C4H8CuN2O4 (P21/c): theory against experiment

### Volume
| source | value | notes |
|---|---|---|
| experiment | 8.43 Å³/atom | 298 K, diffraction |
| r2SCAN+rVV10 | 7.99 Å³/atom | calculated |
| rVV10 | 8.339 Å³/atom | calculated |
| HSE06+D3 | 8.267 Å³/atom | calculated |
| r2SCAN+D3(BJ) | 8.062 Å³/atom | calculated |
| PET-OMat-S+D3(BJ) (machine-learned potential) | 8.271 Å³/atom | calculated |